DFT results

MACE-MPA-0 (machine-learned potential) gives RhPtAl2 in Pmmm, #47 a G_Hill of 63.53 GPa, a VRH Young's modulus of 172.2 GPa, an isotropic Poisson ratio (VRH) of 0.355, a polycrystalline longitudinal elastic wave velocity vl of 5.227 km/s, a transverse acoustic velocity vT in polycrystalline form of 2.479 km/s and a Debye temperature from elastic wave velocities of 343.4 K.
rSCAN gives Li3Zn in P-6m2, #187 a density of states within about 0.2 eV of the Fermi energy of 0.354 states/eV per atom and a mean magnitude of the group velocity on the Fermi surface of 8.775 10⁵ m/s.
DFT-r2SCAN gives AuNiSb2 in P-3m1, #164 a unit-cell edge length a of 4.169 Å, a c lattice constant of 5.411 Å, a density of 10.18 g/cc and an avg. NN distance rNN of 2.662 Å.
HISS+SOC gives RbO2Cl in Cmcm, #63 a calculated band-gap energy of 5.17 eV.
DFT (LDA) predicts that Mn3Pt2 in P4/mmm, #123 (remark: not the ground state; doubtful: it includes the strain energy of another functional's geometry) has a formation enthalpy of 0.04 eV atom⁻¹.
DFT (LDA) gives BeCdO2 in Pmn2_1, #31 a calculated lowest direct band-gap energy E_dir of 1.327 eV.
DFT-r2SCAN predicts that Y3LuB4 in Cm (+1.6% biaxial strain in the (001) plane, other dimensions held) has a calculated band-gap energy of 0.00 eV.
SevenNet-0 (machine-learned potential) predicts that Ba2CuAuO4 in P4/mmm, #123 (-1% biaxial strain in the (100) plane) has a strain energy Es of 1.492 meV atom⁻¹ and an average in-plane stress (tensile positive) of -1.347 GPa.
DFT-PBEsol predicts that Na3WO3F3 in R3, #146 (+1.2% uniaxial strain along [0001]) has a V/N of 13.5 Å3/atom.
PET-OMAD-S (machine-learned potential) predicts that YSc5WO12 in P1 (+2% biaxial strain in the (001) plane) has a strain energy Es of 7.707 meV atom⁻¹ and an average in-plane stress (tensile positive) of 5.116 GPa.
PET-OMat-S (machine-learned potential) predicts that Pb3HgS4 in P4/mmm, #123 has an elastic stiffness coefficient c44 of 15.67 GPa, an isotropic Poisson ratio (VRH) of 0.306, a polycrystalline longitudinal elastic wave velocity vl of 3.353 km/s, a transverse acoustic velocity vT in polycrystalline form of 1.774 km/s and a Debye temperature from elastic wave velocities of 199.7 K.
PBEsol+DMFT gives Ni3MgC in Pm-3m a maximum PM-phase persistent d-shell moment of 0.105 μB, a largest instantaneous d-shell magnetic moment of 0.999 μB and a mass enhancement m*/m of 1.340.
DFT (LDA) gives ordered Cd0.6Zn0.4Te in Imm2, #44 a V/N of 30.9 Å3/atom.
DFT-PBEsol gives YAuS2 in R-3m, #166 a calculated lowest direct band-gap energy E_dir of 2.364 eV.
DFT-PBEsol predicts that RuIr2 in P-3m1 has a density of states within about 0.2 eV of the Fermi energy of 0.891 states/eV per atom, a mean magnitude of the group velocity on the Fermi surface of 6.530 10⁵ m/s, an intraband plasma frequency ωp (isotropic average) of 9.684 eV, a Drude plasma frequency for light polarized in the basal plane of 10.08 eV, a c-axis Drude plasma frequency of 8.834 eV and an orientationally averaged ρλ figure of merit of 4.044 10⁻¹⁶ Ω m².
rSCAN gives beta-PdCu a formation enthalpy of -0.13 eV atom⁻¹. When it is measured, the formation enthalpy is -25.3 kJ/mol.
DFT-r2SCAN gives ordered W0.75Mo0.25N in P-6m2, #187 a density of states within about 0.2 eV of the Fermi energy of 0.487 states/eV per atom.
DFT-HSE06 predicts that NaMnCl3 in R-3 (-3% biaxial strain in the (11-20) plane) has a calculated band-gap energy of 5.24 eV.
DFT (LDA) gives Mg2HgN2 in C2/m a calculated lowest direct band-gap energy E_dir of 1.254 eV.
DFT-PBEsol predicts that MgTiNi2 in Fm-3m, #225 has a Debye temperature from elastic wave velocities of 423.6 K.
rVV10 gives SnGe3SeTe3 in Pm, #6 (-1.5% biaxial strain in the (001) plane, other dimensions held) (remark: without LO-TO splitting) a highest-frequency Γ mode without LO–TO splitting of 193 cm-1.
WC predicts that BaAu2P4 in Fddd (+2% biaxial strain in the (010) plane, other dimensions held) (remark: doubtful: the gap is so narrow that the bands may be crossed or inverted) has a calculated lowest direct band-gap energy E_dir of 0.506 eV.
LC-ωPBE gives HfSnPtS6 in P3m1, #156 a calculated band-gap energy of 6.05 eV.
PET-OMat-S (machine-learned potential) predicts that HfTi2V6Mn3 in Immm (-3.6% biaxial strain in the (001) plane) (remark: without LO-TO splitting) has a highest-frequency Γ mode without LO–TO splitting of 315 cm-1.